compound & symmetry & case & measured & theory & remark & result \\
\hline
Ca$_{2}$Mg$_{3}$Cu & R$\bar{3}$m, #166 & - & - & r2SCAN meta-GGA & - & volume 25.1 Å³ per atom \\
NiPtAl$_{2}$ & P4/mmm, #123 & uniaxial strain ε = +0.8% along [001] & - & GAM & - & volume 13.5 Å³ per atom \\
Mg$_{3}$HgTe$_{4}$ & Pm, #6 & - & - & GW (G0W0 from PBEsol) & - & calculated smallest direct gap 1.899 eV \\
BaAuSnGe$_{2}$ & I4mm, #107 & - & - & HSE06 hybrid DFT & - & formation energy -0.46 eV per atom \\
Ge$_{2}$In$_{2}$STe$_{4}$ & P$\bar{3}$m1, #164 & - & - & DFT-LDA & doubtful: the cell is unstable against strain in DFT & elastic constant C44 5.40 GPa; Poisson's ratio (Hill average) 0.355 \\
tellurium (Te) & P3$_{1}$21, #152 & uniaxial strain ε = +0.5% along [0001] & unstrained Te (P3121): band gap 0.33 eV & GW (G0W0 from r2SCAN) & - & calculated smallest direct gap 1.031 eV \\
TaNbNi$_{6}$ & Cmmm, #65 & - & - & r2SCAN meta-GGA & - & mean distance from Nb to its 12 nearest neighbours 2.574 Å \\
K$_{2}$ThCu$_{2}$S$_{4}$ & C2/m, #12 & under 1.5 GPa & K2ThCu2S4 (C2/m) at ambient pressure: band gap 2.17 eV (optical measurement) & r2SCAN+D3(BJ) & - & calculated band gap 1.19 eV \\
SrCo$_{2}$In$_{2}$ & I4/mmm, #139 & - & - & MS2 & - & density of states within about 0.2 eV of the Fermi level 0.483 states/eV per atom \\
AuNiO$_{2}$ & R$\bar{3}$m, #166 & - & - & DFT (PBEsol) & - & net magnetic moment 0.21 μB per atom \\
BiTeF & P3m1, #156 & - & - & vdW-DF-cx & - & formation energy -1.18 eV per atom \\
In$_{2}$Al$_{2}$AsBi$_{3}$ & P3m1, #156 & - & - & PET-OMAD-S (machine-learned potential) & - & lowest optical phonon at the zone centre (negative if imaginary) 17.06 cm⁻¹; mean lattice thermal conductivity at 300 K 1.578 W/(m K); lattice thermal conductivity across the c axis at 300 K 1.895 W/(m K); lattice thermal conductivity along the c axis at 300 K 0.945 W/(m K); mean lattice thermal conductivity at 300 K with a single isotope of each element 1.579 W/(m K) \\
ZrSiC$_{2}$ & P6$_{3}$mc, #186 & - & - & HSE06 hybrid DFT & - & formation energy -0.02 eV per atom \\
CoPtH$_{6}$ & R$\bar{3}$, #148 & - & - & DFT (PBEsol) & - & density of states within about 0.2 eV of the Fermi level 0.175 states/eV per atom; spin polarisation near the Fermi level 3.03 %; shear modulus (Hill average) 24.83 GPa; Young's modulus (Hill average) 66.62 GPa; elastic constant C11 105.4 GPa; elastic constant C12 46.17 GPa \\
BaAuSn3 & I4mm & - & - & PET-OMat-S (machine-learned potential) & without LO-TO splitting & highest zone-center phonon frequency 152 cm⁻¹ \\
Ti$_{6}$PdAs$_{2}$ & P$\bar{6}$2m, #189 & - & - & r2SCAN+SOC & - & volume 16.2 Å³ per atom \\
Sc$_{4}$PAsBi$_{2}$ & P2/m, #10 & - & - & HSE06 hybrid DFT & - & calculated band gap 0.00 eV \\
titanium mononitride (TiN) & P6$_{3}$/mmc, #194 & from an initial WZ structure & - & HSE06 hybrid DFT & doubtful: it includes the strain energy of another functional's geometry & energy relative to the rocksalt structure 129.6 meV/atom \\
LiZnSn & F-43m & - & - & HSE06 hybrid DFT & - & calculated band gap 0.00 eV \\
Sc$_{2}$S$_{2}$Te & Immm, #71 & - & - & DFT (PBEsol) & - & lowest optical phonon at the zone centre (negative if imaginary) 48.92 cm⁻¹ \\
Ba$_{2}$RuN$_{2}$ & I4/mmm, #139 & - & - & PET-MAD-S 1.6 (machine-learned potential) & - & formation energy -0.57 eV per atom \\
BaEuRu2Ir2Ge4 & C222 & - & - & DFT (PBEsol) & - & formation energy -0.60 eV per atom \\
CsIrTe$_{2}$ & R$\bar{3}$m, #166 & - & - & r2SCAN meta-GGA & without LO-TO splitting & highest zone-center phonon frequency 173 cm⁻¹ \\
Ni$_{4}$SeO$_{3}$ & I$\bar{4}$2m, #121 & - & - & HSE06 hybrid DFT & doubtful & calculated band gap 1.93 eV \\
La$_{2}$MnO$_{4}$ & I4/mmm, #139 & - & - & DFT-LDA & not the ground state; doubtful: it includes the strain energy of another functional's geometry & formation energy -3.04 eV per atom \\
Pb5S4Te & R-3m & -1% biaxial strain in the (11-20) plane & - & PBE0 & - & calculated band gap 1.38 eV \\
BaScO3 & Pm-3m & - & - & SCAN & - & volume 14.6 Å³ per atom \\
MgZr$_{3}$ & I4/mmm, #139 & (001) in-plane biaxial strain of -0.75% & - & PET-MAD-S 1.6 (machine-learned potential) & - & volume 22.7 Å³ per atom \\
Hf$_{2}$SnS$_{2}$Se$_{4}$ & P3m1, #156 & (0001) in-plane biaxial strain of -3% & - & r2SCAN+D3(BJ) & - & energy relative to the unstrained cell 22.74 meV/atom; mean in-plane stress, positive in tension -5.207 GPa \\
CsKCa2Sb2 & P4mm & - & - & DFT-LDA & - & static dielectric constant 12.6 \\
MgHf3N & Pm-3m & - & - & N12 & without LO-TO splitting & highest zone-center phonon frequency 576 cm⁻¹ \\
LaCuSnS$_{3}$ & P2$_{1}$/m, #11 & - & - & r2SCAN meta-GGA & doubtful: it relaxed to a cell whose proportions differ from the given one's by over 8% & static dielectric constant 17.5 \\